Computed values

Experiment gives ErPt2 (Fd-3m) a volume of 18.11 Å³/atom (diffraction). AM05 predicts that C15 ErPt2 has a volume of 17.9 Å³ per atom.
Measurements on RbCaF3 (Pm-3m) find a volume of 17.56 Å³/atom (diffraction). BLYP gives RbCaF3 (Pm-3m) a volume of 18.8 Å³ per atom.
r²SCAN+D3 gives BaO12Sm2Ti4 (Pm) a volume of 12.1 Å³ per atom.
In the lab, Os2Si3 (Pbcn) shows a volume of 13.74 Å³/atom (diffraction). MACE-MPA-0 (a learned potential that was trained on PBE), at its own relaxed structure and not DFT's predicts that Os2Si3 (Pbcn) has a volume of 14.1 Å³ per atom.
Experimentally, LaO3Sc (Pnma) has a volume of 13.31 Å³/atom (diffraction). HSE06+D3 predicts that orthorhombic LaO3Sc has a volume of 12.9 Å³ per atom.
Experiment gives FeGe (P213) a volume of 12.89 Å³/atom (diffraction). LDA gives hexagonal FeGe (P6/mmm) a volume of 13.4 Å³ per atom.
As measured, Ta (Im-3m) has a volume of 18.01 Å³/atom (diffraction). optB86b-vdW gives Ta (Im-3m) a volume of 17.9 Å³ per atom.
In experiments on Ag2RbS4Sb (P3221), the volume is 26.49 Å³/atom (diffraction). r²SCANh predicts that Ag2RbS4Sb (P3221) has a volume of 26.9 Å³ per atom.
When SrCd2Sb2 (P-3m1) is measured, the volume is 30.04 Å³/atom (diffraction). vdW-DF3-opt2 gives SrCd2Sb2 (P-3m1) a volume of 30.2 Å³ per atom.
As measured, F3MgNa (Pnma) has a volume of 11.20 Å³/atom (175 K, diffraction). optB86b-vdW predicts that orthorhombic perovskite F3MgNa has a volume of 11.4 Å³ per atom.
In experiments on BiCdClO2 (P21/m), the volume is 18.65 Å³/atom (293 K, diffraction). revTPSS gives BiCdClO2 (P21/m) a volume of 19.0 Å³ per atom.
Measurements on BiKSe2 (R-3m) find a volume of 30.22 Å³/atom (298 K, diffraction). LDA predicts that β-BiKSe2 has a volume of 28.6 Å³ per atom.
Measurements on SbSI (Pnma) find a volume of 29.73 Å³/atom (diffraction). PBEsol predicts that paraelectric SbSI (Pnma) has a volume of 29.0 Å³ per atom.
Experimentally, Tb3Fe5O12 (Ia-3d) has a volume of 12.02 Å³/atom (diffraction). HSEsol gives Tb3Fe5O12 (Ia-3d) a volume of 11.6 Å³ per atom.
Experimentally, Nb3Sn (Pm-3n) has a volume of 18.42 Å³/atom (diffraction). AM05 predicts that A15 Nb3Sn (Pm-3n) has a volume of 18.1 Å³ per atom.
Experimentally, CdMoTeO6 (P-421m) has a volume of 14.05 Å³/atom (diffraction). BLYP predicts that CdMoTeO6 (P-421m) has a volume of 16.1 Å³ per atom.
HSE06 gives K2Sn2S5 (C2/c) a volume of 27.2 Å³ per atom.
In experiments on HgIn2S4 (Fd-3m), the volume is 22.57 Å³/atom (diffraction). r²SCANh predicts that HgIn2S4 (Fd-3m) has a volume of 23.2 Å³ per atom.
Experimentally, Tb (P63/mmc) has a volume of 31.97 Å³/atom (diffraction). HSE06 predicts that hcp Tb has a volume of 33.7 Å³ per atom.
In the lab, F3Ti (R-3c) shows a volume of 14.53 Å³/atom (diffraction). vdW-DF-cx gives rhombohedral F3Ti a volume of 15.0 Å³ per atom.
Experiment gives F2Fe (P42/mnm) a volume of 12.17 Å³/atom (diffraction). LDA gives rutile F2Fe (P42/mnm) a volume of 10.9 Å³ per atom.
revPBE gives C15 Bi2Cs a volume of 41.3 Å³ per atom.
Experiment gives Ba2BiInS5 (Cmc21) a volume of 27.36 Å³/atom (293 K, diffraction). r²SCAN+rVV10 gives Ba2BiInS5 (Cmc21) a volume of 27.2 Å³ per atom.
As measured, S3SnZr (Pnma) has a volume of 23.63 Å³/atom (295 K, diffraction). RPBE gives S3SnZr (Pnma) (remark: it relaxed far from the starting structure) a volume of 35.3 Å³ per atom.
Experiment gives Gd5Si3 (P63/mcm) a volume of 25.19 Å³/atom (diffraction). PBEsol predicts that Gd5Si3 (P63/mcm) has a volume of 24.5 Å³ per atom.
Measurements on CuSiO3·H2O (R-3) find a volume of 9.99 Å³/atom (diffraction). revTPSS gives dioptase (CuSiO3·H2O) a volume of 10.1 Å³ per atom.
Experiment gives BNaO2 (R-3c) a volume of 11.08 Å³/atom (diffraction). PBE predicts that BNaO2 (R-3c) has a volume of 11.4 Å³ per atom.
When InPS4 (I-4) is measured, the volume is 23.87 Å³/atom (diffraction). r²SCAN predicts that InPS4 (I-4) has a volume of 25.0 Å³ per atom.
r²SCAN predicts that chalcopyrite InLiTe2 has a volume of 33.8 Å³ per atom.
vdW-DF3-opt2 gives cubic BH4Rb (F-43m) a volume of 13.4 Å³ per atom.
Measurements on Ag2MoO4 (Fd-3m) find a volume of 14.45 Å³/atom (298 K, diffraction). B3LYP predicts that spinel Ag2MoO4 has a volume of 15.3 Å³ per atom.
In the lab, As2Zn (P21/c) shows a volume of 23.29 Å³/atom (diffraction). optB86b-vdW gives As2Zn (P21/c) a volume of 23.5 Å³ per atom.